Simulation summary

formula; symmetry; case; theory; remark; computed energy band gap [eV]; experiment
Sb4GaVO10; Cm; ε_biax = -1.6% in the (001) plane; LDA; -; 2.00; -
PtNiO4; C2/m; ε_biax = -2% in the (100) plane; PBE+D3(BJ); -; 0.44; -
In2Ga2AlN5; C2221; -0.5% uniaxial strain along [010]; HSE06@PBE; -; 1.66; -
PbSb2Se2Te2; -; isolated sheet; HSE06; doubtful: the step to a band edge, which was taken from another method's bands, may not hold here; 0.42; -
In2Ga2P2SbAs; Pm; Pm order with 62% unlike pairs; PBEsol; -; 0.00; -
Mn2PdPtNi4; Pmm2; -; LDA; -; 0.00; -
NaLaHfTiO6; F-43m; -; r2SCAN; -; 2.91; -
La3AgGeS7; P63; ε_biax = +2% in the (0001) plane; HSE06@PBE; -; 3.40; unstrained La3AgGeS7 (hexagonal, P63): band gap 2.5 eV
LiH; Fm-3m; -; HSE03; -; 3.77; -
W2S3Te; P3m1; -; HSE06@PBE; -; 1.01; -
Sn4SSe3; P4/mmm; using the Pb4SSe3 cell parameters; revTPSS; -; 0.00; unstrained Sn4SSe3 (alloy, Pnma): band gap 0.94 eV (300 K)
B20 CoSi; P213; -; mBJ; -; 0.00; -
WNbS2Te2; P3m1; -3% strain along [11-20], no Poisson relaxation; rVV10; -; 0.00; -
ZnSiN2; P3m1; (0001)-plane biaxial strain: +1.5%, cell clamped out of plane; PBEsol; -; 0.56; -
SnS2; -; sheet; PBE0@PBE; -; 3.11; -
NaNiO2; Cmcm; spins alternating (110) planes; LDA; -; 0.00; -
AlB3N4; P-6m2; P = 2 GPa; r²SCAN+D3(BJ); -; 3.91; -
LaPd2Si2; I4/mmm; ε_biax = -0.75% in the (001) plane; PBE; -; 0.00; unstrained LaPd2Si2 (I4/mmm): band gap 0 eV (a metal, no gap)
Sc2GaAlO6; R3; -; r²SCAN0; -; 7.80; -
GaAlN2; Pmn21; -; GW (G₀W₀@PBEsol); -; 4.12; -
Ni2AlFe; P4/mmm; -; PBEsol; -; 0.00; -
AlTaO4; I-4m2; -; GW (G₀W₀@PBE); -; 3.97; -
rutile VO2; P42/mnm; uniaxially strained by -3.6% along [001]; PBEsol; -; 0.00; unstrained VO2 (phase not stated): band gap 0.6 eV (approximate value)
Sc3Al2N5; Immm; ε_biax = +1% in the (001) plane; LAK; -; 1.26; -
ZnSnO3; R32; -; HSEsol; -; 2.87; ZnSnO3 (R-3): band gap 3.7 eV (powder, optical absorption)
SnGeO4; Cmmm; -; PBE0@PBE; -; 3.51; -
SnSc2Se4; -; isolated sheet; LDA; -; 0.36; -
ZrPdSe4; P2/m; uniaxially strained by +1.2% along [001]; r²SCAN+rVV10; -; 0.00; -
GeHf2N4; P21/m; -; LDA; -; 1.55; -
CdZnO2; P-4m2; ε_biax = -1.2% in the (001) plane; HSE06; -; 1.43; -
RbLaSi2O6; P4/mmm; -; PBEsol; -; 2.56; -
GeSi3C3Sn; Pm; uniaxially strained by +0.75% along [001]; PBE; -; 0.00; -